First-principles data

4BS (Pb5SO8), +2% biaxial strain in the (001) plane, other dimensions held
functional: DFT-PBEsol
remark: without LO-TO splitting
highest zone-center phonon: 1055 cm-1

FeIn4 (Im-3m)
functional: DFT (LDA)
volume: 21.3 Å³/atom

ordered SnS1.5Te0.5 (P3m1), -1.5% uniaxial strain along [1-100]
functional: rev-vdW-DF2
volume: 25.1 Å³/atom

La3Se4 (R-3m)
functional: DFT (LDA)
density of states within about 0.2 eV of the Fermi level: 0.303 states/eV per atom

MgScPt4Ga2 (Amm2)
functional: DFT-r2SCAN
density of states within about 0.2 eV of the Fermi level: 0.322 states/eV per atom

NbW3S4Se4 (Imm2)
functional: r2SCAN+D3(BJ)
volume: 19.6 Å³/atom

Mn7Ru (Im-3m)
functional: MACE-MPA-0 (machine-learned potential)
volume: 11.8 Å³/atom

Ti2Mo2C3 (R-3m), on the lattice of Zr2Mo2C3
functional: DFT-PBEsol
calculated band gap: 0.00 eV

Pb2ScBiO6 (R-3), -0.75% uniaxial strain along [0001]
functional: optPBE-vdW
calculated smallest direct gap: 1.687 eV

SnNb2O6 (C2/c), +1.5% biaxial strain in the (001) plane
functional: DFT-r2SCAN
lattice constant a: 17.43 Å
lattice constant b: 4.963 Å
lattice constant c: 5.526 Å
density: 5.568 g/cm³
mean distance to the nearest neighbour: 1.917 Å
shortest distance from Nb to its first shell of neighbours: 1.840 Å
measured: SnNb2O6 (C2/c): a = 17.12 Å (film, 20 nm, X-ray diffraction, on the paper's own axes)

Bi2SiN2O2 (P-3m1)
functional: mTASK
remark: doubtful
electron effective mass: 0.99 m_e

CoNb6 (I4/mmm)
functional: DFT-PBEsol
density of states within about 0.2 eV of the Fermi level: 1.035 states/eV per atom

Ge5Si4C3 (Pm)
functional: SevenNet-0 (machine-learned potential)
remark: without LO-TO splitting
highest zone-center phonon: 969 cm-1

Tl2PdS2 (Cmc2_1), on the lattice of K2PdS2
functional: DFT-HSE06
calculated band gap: 0.62 eV

ScInAl2N4 (P3m1), -3% uniaxial strain along [0001]
functional: DFT (LDA)
mean electronic relative permittivity: 5.883
long-wavelength refractive index (mean over directions): 2.426

ordered SnS1.5Se0.5 (P3m1)
functional: HSE06@PBE
calculated band gap: 1.39 eV